DFT results

monoclinic C5H5FBrN (space group P21/m, no. 11), at a pressure of 1.5 GPa
functional: r2SCAN+D4
remark: doubtful
hole mass (harmonic mean over directions): 1.976 m_e

CeFeC2 (space group Cc)
functional: DFT (r2SCAN)
energy of formation: -0.3 eV/atom

tetragonal Ga2In4N3As3 (space group P-4m2, no. 115)
functional: hybrid DFT (HSE06)
density of states within about 0.4 eV of the Fermi level: 0.098 states/eV per atom

orthorhombic SnAg2Se2Te (space group Cmc21, no. 36), at a pressure of 1 GPa
functional: DFT (PBEsol)
volume: 28 Å³/atom

orthorhombic Cu4ScGd (space group Pmna, no. 53)
functional: DFT (PBEsol)
lattice constant a: 6.476 Å
lattice constant b: 8.401 Å
lattice constant c: 7.137 Å
density: 7.807 g/cm³
mean distance to the nearest neighbour: 2.538 Å

trigonal TaZrHfSe6 (space group P3m1, no. 156)
functional: r2SCAN+D3(BJ)
lattice constant a: 3.673 Å
lattice constant c: 18.59 Å
density: 7.067 g/cm³
mean distance to the nearest neighbour: 2.647 Å

hexagonal AlTa5C2 (space group P-6m2, no. 187)
functional: DFT (PBEsol)
density of states within about 0.2 eV of the Fermi level: 0.555 states/eV per atom

orthorhombic InCr2NbB4 (space group Pmmm, no. 47)
functional: DFT (PBEsol)
volume: 10 Å³/atom

rhombohedral LaGaO3 (space group R-3c), at 3 GPa
functional: SevenNet-l3i5+D3(BJ) (machine-learned potential)
volume: 12 Å³/atom
measured: LaGaO3 (R-3c) at ambient pressure: volume = 11.91 Å³/atom (diffraction)

In4BNP4 (space group R3m), -3.6% uniaxial strain along [0001]
functional: DFT (r2SCAN)
mean transverse strain: 1.075 %

GeSbTe3 (space group R-3)
functional: r2SCAN+D3(BJ)
volume: 32 Å³/atom

orthorhombic Al3In2P4Sb (space group Imm2, no. 44)
functional: DFT (PBEsol)
shear modulus (Hill average): 36.06 GPa
Young's modulus (Hill average): 92.43 GPa
Poisson's ratio (Hill average): 0.282
Vickers hardness (empirical estimate): 5.444 GPa
longitudinal speed of sound in a polycrystal: 5.547 km/s

cubic In2Au (space group Fm-3m, no. 225), (110)-plane biaxial strain: +1.5%
functional: hybrid DFT (HSE06)
density of states within about 0.2 eV of the Fermi level: 0.310 states/eV per atom
mean Fermi velocity: 13.61 10⁵ m/s
energy relative to the unstrained cell: 2.268 meV/atom
mean in-plane stress, positive in tension: 0.918 GPa

Hg3ZnS2Se2 (space group Cmm2)
functional: MS2
median energy of the optical transitions: 3.056 eV

stishovite (SiO2) (space group P42/mnm, no. 136)
functional: DFT (PBEsol)
volume: 8 Å³/atom
measured: volume = 7.79 Å³/atom (diffraction)

monoclinic NbTaPtTe6 (space group Cm, no. 8), (001)-plane biaxial strain: -1.5%
functional: hybrid DFT (HSE06)
density of states within about 0.2 eV of the Fermi level: 0.188 states/eV per atom

orthorhombic V2MgO5 (space group Cmcm, no. 63), -2.4% [001] uniaxial strain
functional: DFT (PBEsol)
hole mass (harmonic mean over directions): 3.553 m_e
largest spin moment on one atom: 0.982 μB
energy relative to the unstrained cell: 2.665 meV/atom
uniaxial stress, positive in tension: -2.661 GPa

tetragonal PtMnLaGe2 (space group I-4m2, no. 119), (001)-plane biaxial strain: -3%
functional: hybrid DFT (HSE06)
computed band gap: 0.0 eV

BaFeSeO6 (space group P312), on the lattice of BaFeTeO6
functional: M08-SO
net moment: 0.2 μB/atom

orthorhombic ordered SrSn0.75Si0.25 (space group Pmm2, no. 25), -1.5% [001] uniaxial strain
functional: DFT (r2SCAN)
lattice constant a: 4.443 Å
lattice constant b: 5.049 Å
lattice constant c: 11.72 Å
density: 4.640 g/cm³
mean distance to the nearest neighbour: 3.109 Å
shortest distance from Si to its first shell of neighbours: 2.779 Å

orthorhombic SnSr2O4 (space group Cmce, no. 64)
functional: DFT (PBEsol)
energy of formation: -2.5 eV/atom

tetragonal In2Sc2Y3N7 (space group I4/mmm, no. 139)
functional: DFT (r2SCAN)
hole mass (harmonic mean over directions): 0.406 m_e

tetragonal BiCuAg (space group I4/mmm, no. 139), -1.2% [100] uniaxial strain
functional: DFT (r2SCAN)
density of states within about 0.2 eV of the Fermi level: 0.401 states/eV per atom
energy relative to the unstrained cell: 0.777 meV/atom
uniaxial stress, positive in tension: -0.950 GPa

infinite-layer NiLaO2
functional: hybrid DFT (HSE06)
volume: 13 Å³/atom